First-principles data

| Formula | Space group | measured | Functional | Volume per atom [Å3/atom] |
|---|---|---|---|---|
| hcp Al | P63/mmc | Al (Fm-3m): volume 16.41 Å³/atom (diffraction) | optB88-vdW | 16.9 |
| SnO2 (tin dioxide) | P3121, trigonal | SnO2 (P42/mnm): volume 11.91 Å³/atom (diffraction) | rSCAN | 16.6 |